Fe4MnNi3 (space group No. 47); DFT-HSE06 (remark: doubtful: it relaxed to a cell whose proportions differ from the given one's by over 8%); longitudinal wave speed c_L in a polycrystal: 5.401 km s⁻¹; transverse elastic wave velocity in the polycrystal: 2.775 km s⁻¹; Debye temperature (elastic): 399.8 K
Al3SSe2 (space group No. 12), Immm ordering; DFT-PBEsol; atomic volume: 18.8 Å3/atom
Cu7Rh (space group No. 187); DFT (LDA); N(E) within ~0.2 eV of E_F: 0.409 states/eV per atom
CN4Y5 (space group No. 87); DFT-PBEsol; N(E) within ~0.2 eV of E_F: 0.352 states/eV per atom
Eu2H3I (space group No. 164); DFT-HSE06; wavenumber of the lowest-lying optical phonon at the Brillouin zone centre (negative if imaginary): 67.77 cm⁻¹
Fe2Pt5Zn (space group No. 139), cell parameters taken from Fe2Ni5Zn; DFT-r2SCAN; net magnetic moment μ: 0.74 μB/atom
AgBaGa2 (space group No. 63); HSE12s; calculated band gap: 0.00 eV
HfTaZr2Ge2 (space group P4mm); DFT-PBEsol; wavenumber of the lowest-lying optical phonon at the Brillouin zone centre (negative if imaginary): 71.87 cm⁻¹
C22H14N2 (space group No. 14), at a pressure of 4 GPa; HSE06+D3; atomic volume: 7.9 Å3/atom; vs measured: C22H14N2 (P21/c) at ambient pressure: volume 9.59 Å³/atom (293 K, diffraction)
CdIn3Mg4 (space group No. 123); DFT-r2SCAN; N(E) within ~0.2 eV of E_F: 0.332 states/eV per atom
FePd8 (space group I4/mmm), spins alternating (110) planes; DFT-r2SCAN; atomic volume: 14.7 Å3/atom
ordered Mo0.5W2.5Ir2Ni (space group No. 8), (001) biaxial strain, ε = +1.2%; DFT-r2SCAN; atomic volume: 14.6 Å3/atom